Simulation summary

| crystal | symmetry | case | experiment | functional | remark | result |
|---|---|---|---|---|---|---|
| SnV2S5Te | P3m1 | - | - | MS2 | doubtful: it includes the strain energy of another functional's geometry | ΔE_f -0.5 eV per atom |
| Cr5Al2CN2 | R-3m | - | - | HSE | not the ground state | net spin moment 0.9 μB per atom |
| Y2Ir4InGe3 | P-4m2 | - | - | HSE | - | volume 18 Å³ per atom |
| RhCu6 | Fmmm | - | - | MACE-MPA-0 (machine-learned potential) | - | volume 13 Å³ per atom |
| Y3Ni2MnAl3 | P-62m | uud state | - | GGA-PBEsol | - | net spin moment 0.1 μB per atom |
| CsRbAgSb | P21/m | - | - | HSE | - | volume 41 Å³ per atom |
| TiZnIn2 | P4/mmm | - | - | WC | - | N(E) within ~0.2 eV of E_F 0.336 states/eV per atom; average electron speed at the Fermi level 5.825 10⁵ m/s; shear modulus (VRH average) 59.00 GPa; Young's modulus (Voigt–Reuss–Hill average) 147.4 GPa; elastic modulus C11 173.6 GPa; elastic modulus C12 60.47 GPa |
| C4H11NO2 | P21/c | at 1.5 gigapascals | C4H11NO2 (P21/c) at ambient pressure: volume = 7.95 Å³/atom (200 K, diffraction) | HSE06+D3(BJ) | - | volume 7 Å³ per atom |
| Mg4Au3In | R-3m | - | - | DFT-LDA | - | N(E) within ~0.2 eV of E_F 0.282 states/eV per atom |
| Na2ScBiSe2S2 | P2/m | +1.5% biaxial strain parallel to (001), zero out-of-plane strain | - | GGA-PBEsol | doubtful | electron effective mass m* 0.77 m_0 |
| Ca3Cu3Ga6Sn2Si | C2 | at 9 GPa | - | r²SCAN | - | longest Ga–X distance (X = first-shell neighbor) 2.638 Å; relative volume change -9.902 % |
| ordered NaHgAs0.5P0.5 | P-4m2 | - | - | r²SCAN | - | calculated density 6.747 g/cm3; ⟨d_NN⟩ 2.793 Å; lattice parameter along the a axis 4.585 Å; cell length c 6.475 Å; average nearest-neighbor distance at the 10-coordinate Hg site 3.067 Å |
| Tl4CdHgSe4 | P2/m | - | - | r²SCAN | - | absorption edge at α = 10 μm⁻¹ 1.880 eV; R(589 nm) 36.56 %; 589 nm refractive index 3.917; imaginary part of the refractive index at 589 nm 0.721; 193 nm refractive index 1.138; imaginary part of the refractive index at 193 nm 1.785 |
| Ag3CuBr8 | R-3m | at 1 gigapascals | - | r²SCAN | - | volume 25 Å³ per atom |
| Ag3InP2O8 | C2/m | - | - | HSE | - | volume 13 Å³ per atom |
| MnB2GeO6 | R-3 | ferromagnetic | - | optB88-vdW | - | calculated bandgap energy 2.3 eV |